DFT results

Formula; Space group; Case; expt.; Theory; Remark; Result
ZnGePSb; I212121; -; -; SevenNet-l3i5 (machine-learned potential); -; lowest optical phonon at the zone centre (negative if imaginary) 62.35 cm⁻¹
BaAg2As2 (barium silver arsenide); I4/mmm, #139; at 20 GPa; -; PW91; -; computed band gap 0.0 eV
EuGe2Si4C8; Imm2, #44; -; -; PBE+U; -; volume 13 Å³ per atom
ZrGeSi2O8; P3m1, #156; -; -; DFT-r2SCAN; -; mean electron effective mass 0.71 electron masses
MgGe2SnSe5; P3m1, #156; -; -; rev-vdW-DF2; -; formation energy -0.4 eV per atom
Ba2ZrTiO6 (barium zirconium titanium oxide); P4/mmm, #123; +2% uniaxial strain along [001], other dimensions held; -; DFT-r2SCAN; -; "mean distance to the nearest neighbour 2.200 Å; shortest distance from Ba to its first shell of neighbours 2.892 Å; longest distance from Ba to its first shell of neighbours 2.935 Å"
Ge2SSe3; C2, #5; -; -; PBE+D3; -; mean electron effective mass 1.06 electron masses
Bi3Sb3Se4S2; P3m1, #156; at 1.5 GPa; -; rev-vdW-DF2; -; density of states within about 0.4 eV of the Fermi level 0.170 states/eV per atom
SnSeTe; P3m1, #156; at 2 GPa; -; LAK; -; "density of states at the Fermi level 0.435 states/eV per atom; mean Fermi velocity 6.491 10⁵ m/s"
intermetallic NbAl5; P6_322, #182; -; -; DFT-r2SCAN; doubtful; density of states within about 0.4 eV of the Fermi level 0.471 states/eV per atom
BaSrZr2O6 (barium strontium zirconium oxide); R3m, #160; +2.25% biaxial strain in the (0001) plane; -; HSE06@PBE; -; computed band gap 4.9 eV
boron phosphide; P-6m2, #187; +2% biaxial strain in the (0001) plane; unstrained BP (zinc blende, F-43m): highest zone-centre phonon 794 cm⁻¹ (300 K, Raman scattering); GFN1-xTB (tight binding); without LO-TO splitting; highest zone-center phonon frequency 832 cm⁻¹
GeSi2O6; C222, #21; -; -; PBE0@PBE; -; computed smallest direct gap 7.375 eV
CsCl-type TlI; Pm-3m; -; TlI (Cmcm): Debye temperature 103 K (polycrystal, calorimetric, specific heat at 1.7-20 K); rev-vdW-DF2; -; "transverse speed of sound in a polycrystal 1.144 km/s; elastic Debye temperature 114.0 K"
Ta2Nb5N7 (tantalum niobium nitride); C2/m, #12; -; -; DFT-PBEsol; -; formation energy -1.2 eV per atom
HfSSe; -; free-standing 2D crystal, +0.75% biaxial strain in its plane; -; rSCAN; -; mean electron effective mass 0.44 electron masses